crystal  symmetry  system  functional  remark  result  experiment
Fe3SnGe2  P6/mmm, No. 191  -  DFT (r2SCAN)  -  lowest zone-center optical phonon frequency (negative if imaginary) 68.45 1/cm  -
Ba3HfSn2O9  P-3m1  -  DD-r²SCANH  -  theoretical E_gap 5.45 eV  -
hexagonal MoP  -  -  DFT (r2SCAN)  -  cell length a 3.235 Å; unit-cell edge length c 3.181 Å; mass density 7.309 g/cm^3; mean nearest-neighbor separation 2.453 Å; average distance from Mo to its 6 nearest neighbors 2.453 Å  a = 3.226 Å (WC-type hexagonal, single crystal, 300 K, single-crystal X-ray diffraction), density 7.271 g/cm³ (X-ray)
GaCuTa4  I422, No. 97  -  DFT-PBEsol  -  ΔEf -0.13 eV per atom  -
Hf3MgC4  Pm-3m, No. 221  -  MACE-MPA-0 (machine-learned potential)  -  ΔEf -0.49 eV per atom  -
InTl2CsCl6  R3, No. 146  -  DFT (LDA)  -  orientationally averaged effective hole mass (harmonic average) 2.011 m_e; polycrystalline shear modulus in the Voigt-Reuss-Hill approximation 2.82 GPa; E_Hill 7.92 GPa; elastic stiffness c11 31.63 GPa; elastic stiffness c12 27.33 GPa  -
MoW2N3  R32  -  HSE12s  -  mean density of states in a window of roughly ±0.2 eV centred on EF 0.429 states/eV per atom; polycrystalline shear modulus in the Voigt-Reuss-Hill approximation 205.1 GPa; E_Hill 530.6 GPa; elastic stiffness c11 733.8 GPa; elastic stiffness c12 209.2 GPa; elastic stiffness c13 294.6 GPa  -
BiAgBaS3  P2_1/m, No. 11  -  DFT (r2SCAN)  doubtful  orientationally averaged effective hole mass (harmonic average) 1.540 m_e  -
Zr2TiNi  P4mm  -  DFT-PBEsol  -  ΔEf -0.20 eV per atom  -
PbLaSbO6  P312, No. 149  at p = 10 GPa  GW (G0W0 from HSE06)  -  theoretical E_gap 4.69 eV  -
Sn3S2Se4  Cm, No. 8  (001)-plane biaxial strain: +0.5%  r²SCAN+D3(BJ)  -  average volume per atom 25.4 Å³/atom  -
Mg3ZnS2Se2  C2  -  DFT (LDA)  -  theoretical E_gap 2.32 eV  -
CuAuAgSbS4  P222, No. 16  -  DFT (r2SCAN)  -  electron effective mass 0.91 m_e  -
CaLi2  Fd-3m  on the lattice of CaAl2  DFT (LDA)  -  mean density of states in a window of roughly ±0.2 eV centred on EF 0.884 states/eV per atom  -
Sn2ZnY  P4/nmm, No. 129  (001)-plane biaxial strain: +1%  DFT-PBEsol  -  theoretical E_gap 0.00 eV  -
Cu3Rh2  R-3m, No. 166  (0001)-plane biaxial strain: +0.5%  hybrid DFT (HSE06)  -  mean density of states in a window of roughly ±0.2 eV centred on EF 0.584 states/eV per atom; energy relative to the unstrained structure 0.669 meV/atom; mean biaxial stress (tension positive) 1.676 GPa  -
HgCd2MgTe4  Pm, No. 6  at p = 2 GPa  PBE0  -  theoretical smallest direct gap 2.067 eV  -
Ga4PAs2Sb  P-4m2, No. 115  -  DFT-PBEsol  -  elastic stiffness c13 48.09 GPa; elastic stiffness c33 105.3 GPa; elastic stiffness c44 50.52 GPa; Poisson's ratio (Hill) 0.248; Vickers hardness HV from an empirical formula 6.178 GPa; longitudinal sound velocity vl (polycrystalline) 4.858 km/s  -
Ru2NbZr  Fm-3m, No. 225  -  hybrid DFT (HSE06)  -  ΔEf -0.58 eV per atom  -
Al2W  Cmcm, No. 63  at p = 3 GPa  DFT (r2SCAN)  -  mean density of states in a window of roughly ±0.2 eV centred on EF 0.240 states/eV per atom  -
Zn2Cd2SrBa  P-3m1, No. 164  -  DFT (r2SCAN)  -  unscreened plasma energy averaged over polarisation directions 4.688 eV; basal-plane Drude plasma energy ħω_p 5.231 eV; Drude ħω_p (c-axis component) 3.347 eV; direction-averaged resistivity scaling figure of merit (ρ0λ) 12.60 10⁻¹⁶ Ω m²; product of resistivity and electron mean free path in the ab plane 10.27 10⁻¹⁶ Ω m²; ρ × λ parallel to the c axis 23.01 10⁻¹⁶ Ω m²  -
ZnLiNaS2  P3m1, No. 156  -  DFT-PBEsol  -  theoretical smallest direct gap 1.842 eV  ZnLiNaS2 (alloy, P-3m1): band gap 3.41 eV (UV-Vis transmission)
HfNi4Al3  P4/mmm  -  PET-OMat-S (machine-learned potential)  -  elastic stiffness c44 83.85 GPa; Poisson's ratio (Hill) 0.337; longitudinal sound velocity vl (polycrystalline) 5.461 km/s; shear sound speed (polycrystalline) 2.708 km/s; Debye temperature ΘD from the average sound velocity 383.6 K  -
Mg2CaAs2  P-3m1, No. 164  in the CaMg2P2 lattice  DFT (LDA)  -  theoretical smallest direct gap 1.913 eV  -